TiAg (P4/mmm): theory against experiment

Lattice constant a
- calculated, DFT-PBEsol: 2.774 Å
- calculated, DFT-r2SCAN: 2.812 Å
- experiment: 2.902 Å (diffraction)

Lattice constant c
- calculated, DFT-PBEsol: 4.227 Å
- calculated, DFT-r2SCAN: 4.243 Å
- experiment: 4.077 Å (diffraction)

Volume
- calculated, r2SCAN-L: 17 Å³/atom
- calculated, DFT-HSE06: 16.95 Å³/atom
- calculated, rev-vdW-DF2: 16.62 Å³/atom
- calculated, DFT-PBEsol: 16.26 Å³/atom
- calculated, PET-OMat-S (machine-learned potential): 17.21 Å³/atom
- calculated, PET-MAD-S 1.6 (machine-learned potential): 16.92 Å³/atom
- calculated, DFT-r2SCAN: 16.78 Å³/atom
- calculated, SCAN: 16.62 Å³/atom
- calculated, SG4: 16.3 Å³/atom
- calculated, DFT (LDA): 15.82 Å³/atom
- calculated, EAM (force field): 17.71 Å³/atom
- calculated, r2SCAN+D3(BJ)-ATM: 16.59 Å³/atom
- calculated, OFR2: 16.45 Å³/atom
- calculated, PET-OMAD-S (machine-learned potential): 16.23 Å³/atom
- experiment: 17.17 Å³/atom (diffraction)